Simulation summary

Task: estimate the MACE-MPA-0 (machine-learned potential) result for ScIn₂GaO₆ (space group P-6m2).
Answer: heat of formation -2.3 eV atom⁻¹

In the lab, SrMgF4 (P21) shows a volume of 13.31 Å³/atom (298 K, diffraction).
Task: estimate the GGA-PBEsol result for SrMgF₄ (space group P4/nmm).
Answer: mean atomic volume 13 Å^3/atom

Q: What does DFT-LDA give for FeCoB₂ (space group P2₁/m) (under uniaxial strain of +3% in the [100] direction, other dimensions fixed)?
A: The magnetization M is 0.3 μ_B/atom.

Task: estimate the MACE-MPA-0 (machine-learned potential) result for AgPt2BiO4 (space group I4/mmm).
Answer: lowest Γ-point phonon frequency excluding acoustic modes (imaginary reported as negative) 24.59 cm^-1